Calculated properties

formula & symmetry & case & method & result & experimental value \\
\hline
α-AlCuCl$_{4}$ & - & - & r²SCAN+rVV10 & net magnetization 0.0 μB per atom & - \\
LaIrO & Cmcm & - & r²SCAN & compression modulus 96 GPa & - \\
KSbO$_{2}$ & C2/c & (010)-oriented surface & r²SCAN & specific surface energy 0.2 J m⁻² & - \\
IrN3F3 & P212121 & - & r²SCAN+rVV10 & formation energy from the elements -0.9 eV per atom & - \\
Zn2AuInS4 & R-3m & (10-14) surface & r²SCAN & VBM depth below vacuum 5.9 eV & - \\
Rh2O3(II)-type Al$_{2}$O$_{3}$ & - & - & HSE06 & calculated band gap E$_{g}$ 7.5 eV & Al2O3 (phase not stated): band gap 8.8 eV \\
PdAs$_{2}$ & Pnnm & (001)-oriented surface & r²SCAN+rVV10 & specific surface energy 1.2 J m⁻² & - \\
Cu$_{6}$MnTa & Fm$\bar{3}$m & - & r²SCAN & maximum magnetic moment on an individual atom 4.03 μ_B; magnetization 0.26 T; unsigned degree of spin polarisation at E$_{F}$ 71 %; energy of the lowest non-ferromagnetic order relative to the ferromagnetic state 8 meV per magnetic atom & - \\
Sc$_{2}$Ba$_{2}$O$_{5}$ & Ima2 & - & NEVPT2 & ⁴A2→⁴T2 transition energy of Cr³⁺ 1.72 eV; E(⁴T_1(F)) of Cr³⁺ 2.73 eV & - \\
BiTa3Te5 & Cm & - & r²SCAN+D4 & average surface energy of the equilibrium crystal shape 0.35 J m⁻²; percentage of total facet area from the dominant form in the equilibrium morphology 51 %; equilibrium crystal shape (ECS) flatness 2.66; elongation of the Wulff polyhedron 1.09; Wulff shape sphericity Ψ 0.77; E$_{form}$ (5 nm NP) -0.206 eV per atom & - \\
AuNa$_{3}$O$_{2}$ & P4$_{2}$/mnm & - & r²SCAN & compression modulus 45 GPa & - \\
In$_{3}$Sc$_{5}$Ba$_{2}$O$_{2}$ & I4/mmm & - & r²SCAN & E$_{surf}$ for the lowest-energy termination of the most easily formed face 0.23 J m⁻²; Φ (lowest-energy face, lowest-energy termination) 1.76 eV & - \\
WTi$_{11}$Hf$_{4}$O$_{32}$ & P1 & nonmagnetic calculation & HSE06 & crystallographic density D$_{x}$ 6.23 g cm⁻³ & - \\
Zr$_{2}$LaN$_{4}$ & Fd$\bar{3}$m & (110)-oriented surface & r²SCAN & specific surface energy 1.0 J m⁻² & - \\
Ta$_{6}$Bi$_{6}$SrBa$_{2}$O$_{27}$ & Immm & - & HSE06 & calculated band gap E$_{g}$ 3.6 eV & - \\
BiLi$_{2}$Cs & P$\bar{3}$m1 & - & r²SCAN+rVV10 & elastic shear modulus 10 GPa; elastic modulus (E) 23 GPa & - \\
AlB$_{2}$P$_{3}$ & Cc & - & HSE06 & calculated band gap E$_{g}$ 1.6 eV & - \\
Zr$_{2}$PdAsTe$_{2}$ & R$\bar{3}$m & - & r²SCAN & mean atomic volume 23 Å3/atom & - \\
Nb$_{2}$ZrCl$_{6}$ & P$\bar{1}$ & H in an interstitial position ($\mathrm{H_{i}}$) & the study of a defect (r²SCAN+rVV10, against HSE06's band edges) & defect formation energy (DFE) with E$_{F}$ at the center of the band gap, under defect-favoring growth conditions 0.74 eV & - \\
V$_{4}$Ga$_{3}$CuO$_{16}$ & P2/m & - & r²SCAN+U & elastic shear modulus 62 GPa; elastic modulus (E) 157 GPa & - \\
HfZrO4 & P21 & (111) surface & r²SCAN & specific surface energy 1.4 J m⁻² & - \\
W$_{7}$KN$_{12}$ & P$\bar{3}$1m & H in an interstitial position ($\mathrm{H_{i}}$) & BEEF-vdW & change in total magnetic moment of the cell on adding one H atom 0.00 μ_B & - \\
Ge2VO6 & Cmmm & - & r²SCAN+U & formation energy from the elements -2.1 eV per atom & - \\
Cd$_{2}$Cu$_{2}$O$_{5}$ & P4$_{2}$/m & - & r²SCAN & mean atomic volume 12 Å3/atom & - \\
Ga$_{7}$P$_{7}$H$_{3}$Cl$_{3}$ & C2/m & partner: Au(111), face: (0 0 1) & r²SCAN+rVV10 & work of adhesion to Au(111) (r2SCAN+rVV10) 0.27 J m⁻²; wetting ratio with the gold (111) surface calculated using r2SCAN with the rVV10 van der Waals correction 0.11; r2SCAN+rVV10 interfacial energy with Au(111) 1.05 J m⁻² & - \\
Tc$_{3}$Si & C2/m & (100)-oriented surface, slab: large & r²SCAN & r2SCAN-calculated nitrogen adsorption energy ΔE_N -1.57 eV; r2SCAN-calculated oxygen adsorption energy ΔE_O -1.19 eV; nitrogen adsorption energy minus oxygen adsorption energy with the r2SCAN meta-GGA functional -0.38 eV & - \\
SbSI & P$\bar{3}$m1 & - & r²SCAN+D4 & mean atomic volume 31 Å3/atom & SbSI (Pnma): volume 29.49 Å³/atom (diffraction) \\
TiCu$_{4}$Te$_{2}$S$_{2}$ & Fmm2 & - & HSE06 & mean atomic volume 21 Å3/atom & - \\
Zr$_{2}$SeS$_{3}$ & R$\bar{3}$m & - & r²SCAN+rVV10 & crystallographic density D$_{x}$ 4.12 g cm⁻³; ΔE vs. competing phases 10 meV atom⁻¹; cohesion energy 5.71 eV per atom & - \\
Nd3Cu4Ge4 & Immm & (121) surface & r²SCAN & specific surface energy 1.2 J m⁻² & - \\
AlCuPI & R3m & - & HSE06+D3 & calculated band gap E$_{g}$ 2.6 eV & - \\
CuLuS$_{2}$ & P3m1 & - & r²SCAN & shallow-donor binding energy in the hydrogenic effective-mass approximation 81.5 meV; effective donor Bohr radius a$_{D}$ 6.4 angstrom; total (electronic + ionic) dielectric constant ε$_{0}$ for screening of a point charge 13.8 & - \\